Simulation summary

Compound, Symmetry, System, Theory, Cell volume per atom [Å³/atom], experiment
Li2CO3 (lithium carbonate), C2/m, -, GGA-PBEsol, 8.9, Li2CO3 (C2/c): volume 9.74 Å³/atom (diffraction)
HfWN2, P3m1, -, GGA-PBEsol, 12.9, -
WC-type niobium mononitride, -, -, optB86b-vdW, 11.0, volume 10.44 Å³/atom (diffraction)
SnGe3Si2N8, C2, -, PET-MAD-S 1.6 (machine-learned potential), 11.2, -
InGaPAs, R3m, +0.75% uniaxial strain along [11-20], GGA-PBE, 25.2, -
rhombohedral boron carbide, -, -, GGA-PBEsol, 7.3, -
Zr2Co3Ge, P63/mmc, -, GGA-PBE, 14.3, -
In2Al5P2Sb5, Cm, -, PET-OMat-S (machine-learned potential), 28.7, -